First-principles data

1. orthorhombic ordered TiSi0.5Ge0.5 (Pmmm), +1.6% strain applied along the [100] axis: DFT-LDA density of states within about 0.2 eV of the Fermi level 0.575 states/eV per atom
2. tetragonal NaCuSe (P4/nmm), +2.4% axial strain along [110] at fixed cross-section: DFT (PBEsol) lowest optical phonon at the zone centre (negative if imaginary) 39.20 cm⁻¹
3. LiPbTiH6 (F-43m), +1% biaxial strain in the (001) plane: PET-OMat-S (machine-learned potential) volume 11.8 Å³/atom
4. SnSi4Ge5 (R3m): DFT (PBE) volume 23.5 Å³/atom
5. orthorhombic tridymite (SiO2) (C2221): DFT (PBEsol) volume 15.3 Å³/atom; vs observed: volume = 15.08 Å³/atom (diffraction)
6. tetragonal La3Ta2N3O4 (I-4m2), -2.25% strain applied along the [110] axis: r2SCAN meta-GGA density of states within about 0.4 eV of the Fermi level 0.253 states/eV per atom, energy relative to the unstrained cell 4.623 meV/atom, uniaxial stress, positive in tension -4.634 GPa
7. tetragonal CSi3 (P-4m2): GFN1-xTB (tight binding) calculated band gap 0.00 eV
8. B2 MnPt (Pm-3m): WC (remark: not the ground state; doubtful) density of states within about 0.2 eV of the Fermi level 0.739 states/eV per atom, mean Fermi velocity 4.074 10⁵ m/s, spin polarisation near the Fermi level -51.47 %
9. TiCo2PtSi4 (Pm): PET-OMat-S (machine-learned potential) volume 13.6 Å³/atom
10. chalcopyrite AgGaTe2: r2SCAN meta-GGA volume 30.5 Å³/atom; vs observed: volume = 29.51 Å³/atom (diffraction)
11. cubic Ba2TiSnO6 (Fm-3m): DFT (PBE) volume 13.9 Å³/atom
12. InGa2N3 (I-4m2): DFT (PBEsol) lattice constant a 3.282 Å, lattice constant c 14.07 Å, density 6.489 g/cm³, mean distance to the nearest neighbour 1.990 Å, shortest distance from N to its first shell of neighbours 1.960 Å, longest distance from N to its first shell of neighbours 2.133 Å
13. monoclinic BaS2 (C2/c), biaxially strained by +1% in the (001) plane: DFT (PBEsol) lattice constant a 9.194 Å, lattice constant b 4.744 Å, lattice constant c 8.913 Å, density 3.910 g/cm³, mean distance to the nearest neighbour 2.447 Å, shortest distance from Ba to its first shell of neighbours 3.113 Å; vs observed: BaS2 (C2/c): a = 9.299, b = 4.736, c = 8.993 Å (diffraction, on the paper's own axes); unstrained BaS2 (YbS2 type, C2/c): density = 3.84 g/cm³ (single crystal, X-ray density, X-ray diffraction)
14. orthorhombic TiSiO4 (Pmma), biaxially strained by +0.75% in the (001) plane: DFT (PBE) (remark: doubtful) mean electron effective mass 1.38 m_e
15. diamond cubic Si (Fd-3m): DFT (PBE) density 2.282 g/cm³, mean distance to the nearest neighbour 2.368 Å, lattice constant a 5.468 Å, shortest distance from Si to another atom 2.368 Å; vs observed: density = 2.33 g/cm³ (bulk), a = 5.43 Å (298 K)
16. tetragonal InCrCN (P4/mmm): DFT (PBE) volume 11.6 Å³/atom